Calculated properties

## Ge2S3 [R-3]
mBEEF results
remark: doubtful: it includes the strain energy of another functional's geometry
formation energy per atom: -0.09 eV/atom

## BeCN2 [I-4m2], uniaxial strain ∥ [001]: -1%
PET-OMat-S (machine-learned potential) results
remark: without LO-TO splitting
highest Γ-point phonon frequency: 2148 cm^-1

## Ta2Mo3 [R-3m], on the lattice of V2Mo3
DFT-PBEsol results
remark: without LO-TO splitting
highest Γ-point phonon frequency: 297 cm^-1

## W3Zr3Ge2Si [P-62m]
DFT-r2SCAN results
formation energy per atom: -0.49 eV/atom

## cubic aluminum nitride [F-43m], (001) plane strained biaxially by +1.5%
WC results
cell volume per atom: 10.7 Å³ per atom
experimental value: unstrained AlN (P63mc): volume = 10.43 Å³/atom (diffraction)

## KCsBr2 [Fm-3m]
DFT-r2SCAN results
remark: without LO-TO splitting
highest Γ-point phonon frequency: 82 cm^-1

## SnLa2PbO6 [R3]
DFT-PBEsol results
Debye temperature (elastic): 289.2 K

## Be2KCsBr6 [Cm]
DFT-HSE06 results
cell volume per atom: 34.5 Å³ per atom